{"formula": "tetragonal BaPbSn2O6", "sg": "P4/mmm", "xc": "PBEsol", "computed energy band gap [eV]": 1.10}
{"formula": "orthorhombic Ba2SrTi3O9", "sg": "Cmmm", "xc": "LAK", "computed energy band gap [eV]": 2.37}
{"formula": "cubic Li2CdSn", "sg": "Fm-3m", "xc": "PBE", "computed energy band gap [eV]": 0.00}
{"formula": "h-BaTiO3", "experimental value": "BaTiO3 (perovskite): band gap = 3.2 eV (approximate, undoped)", "xc": "r2SCAN", "computed energy band gap [eV]": 2.19}
{"formula": "Pb2SnTiO6", "sg": "Fm-3m", "xc": "PBEsol+U", "computed energy band gap [eV]": 2.37}
{"formula": "orthorhombic Cd2ZnS2Se", "sg": "Imm2", "case": "biaxially strained by -2.4% in the (010) plane, cell otherwise fixed", "xc": "PBE", "computed energy band gap [eV]": 0.96}
{"formula": "orthorhombic Sn2HfTiO6", "sg": "Amm2", "case": "uniaxially strained by +2.4% along [001]", "xc": "LAK", "computed energy band gap [eV]": 2.36}
{"formula": "monoclinic AlScTa2O8", "sg": "P2", "case": "uniaxially strained by +3% along [001]", "xc": "HSE06", "computed energy band gap [eV]": 4.98}
{"formula": "orthorhombic PbSnO3", "sg": "Amm2", "experimental value": "PbSnO3 (Fd-3m): band gap = 2.8 eV (powder, UV-vis diffuse reflectance)", "xc": "GW (G0W0@PBE)", "computed energy band gap [eV]": 2.52}
{"formula": "trigonal AgIn", "sg": "P3m1", "case": "biaxially strained by +2.4% in the (0001) plane, cell otherwise fixed", "xc": "LDA", "computed energy band gap [eV]": 0.00}
{"formula": "monoclinic AlNbO4", "sg": "C2/m", "case": "uniaxially strained by -0.5% along [100]", "xc": "RPBE", "computed energy band gap [eV]": 3.69}
{"formula": "orthorhombic KSnI2Br", "sg": "Amm2", "xc": "LDA", "computed energy band gap [eV]": 0.57}
{"formula": "trigonal ScGaN2", "sg": "P3m1", "xc": "BLYP", "computed energy band gap [eV]": 2.36}
{"formula": "monoclinic Sn2TiGeS4Se4", "sg": "C2", "xc": "r2SCAN", "computed energy band gap [eV]": 1.34}
{"formula": "NaCl-type TbAs", "xc": "PBEsol", "computed energy band gap [eV]": 0.00}
{"formula": "cubic K2PtBr6", "sg": "Fm-3m", "case": "under 2 GPa pressure", "xc": "GW (G0W0@PBE)", "computed energy band gap [eV]": 2.26}